Computed values

TaV2Mo2C3 [I4/mmm]; DFT (PBEsol); atomic volume: 11.3 Å3/atom
rucklidgeite (PbBi2Te4); r2SCAN+rVV10; atomic volume: 34.6 Å3/atom
NbBeB [P-6m2]; DFT (r2SCAN); atomic volume: 10.1 Å3/atom
Y2Cu2S3 [R-3m]; DFT (r2SCAN); atomic volume: 18.0 Å3/atom
ScPd4Ga3 [R3]; DFT (r2SCAN); atomic volume: 15.4 Å3/atom
Nb2SeO6 [Cmm2]; r2SCAN+rVV10; atomic volume: 15.3 Å3/atom
Ag4CoS3 [P-1]; r2SCAN+rVV10; atomic volume: 19.5 Å3/atom
FeIn2SiSe6 [C2]; r2SCAN+rVV10; atomic volume: 26.5 Å3/atom
BF3·HF [P-1]; r2SCAN+rVV10; atomic volume: 10.9 Å3/atom
Cs2RbAg3Bi2 [R-3m]; DFT (r2SCAN); atomic volume: 38.2 Å3/atom
Mo3GaC2 [P-6m2]; DFT (r2SCAN); atomic volume: 12.1 Å3/atom
TiFe2Ir3 [P-3m1]; DFT (r2SCAN); atomic volume: 13.9 Å3/atom
ZnHfMoO6 [Pbcn]; DFT (r2SCAN); atomic volume: 11.4 Å3/atom
SmBe2ScS5 [Amm2]; r2SCAN+rVV10; atomic volume: 18.3 Å3/atom
Mn2PdGa8 [P4/mmm]; DFT (r2SCAN); atomic volume: 16.9 Å3/atom
Mg4TaN4 [P21/c]; DFT (r2SCAN); atomic volume: 12.0 Å3/atom
Y16O23 [P1], no spin; DFT (r2SCAN); atomic volume: 15.3 Å3/atom
NiCr2ZrO6 [P21/c]; r2SCAN+U; atomic volume: 10.0 Å3/atom
Te2S5 [P2/c]; r2SCAN+rVV10; atomic volume: 28.3 Å3/atom
BaSr2Fe4Ru2Ge6 [I4/mmm]; DFT (r2SCAN); atomic volume: 20.0 Å3/atom
NiCr3O6 [P21]; r2SCAN+U; atomic volume: 10.1 Å3/atom
IrMoO5 [Cc]; r2SCAN+rVV10; atomic volume: 11.2 Å3/atom
NiSi2Se5F [Pc]; r2SCAN+rVV10; atomic volume: 23.5 Å3/atom
SnGeC [P-3]; DFT (r2SCAN); atomic volume: 22.3 Å3/atom
BaGa2MoS6 [P63/mcm]; DFT (r2SCAN); atomic volume: 24.9 Å3/atom
NiAlAsSe [P-3m1]; r2SCAN+rVV10; atomic volume: 18.6 Å3/atom
Cr3Ni3Pd [Cmcm]; DFT (r2SCAN); atomic volume: 12.3 Å3/atom
YGa3N4 [Pca21]; DFT (r2SCAN); atomic volume: 12.5 Å3/atom
Zn2AuSbO6 [C2/m]; r2SCAN+rVV10; atomic volume: 13.3 Å3/atom
YFeScCrN4 [P21/m]; DFT (r2SCAN); atomic volume: 10.9 Å3/atom
Cs(O2)2Cl [Cm]; DFT (r2SCAN); atomic volume: 22.8 Å3/atom [measured: Cs(O2)2Cl (F-43m): volume = 21.01 Å³/atom (diffraction)]
PdHf2O6 [P42/mnm]; DFT (r2SCAN); atomic volume: 12.0 Å3/atom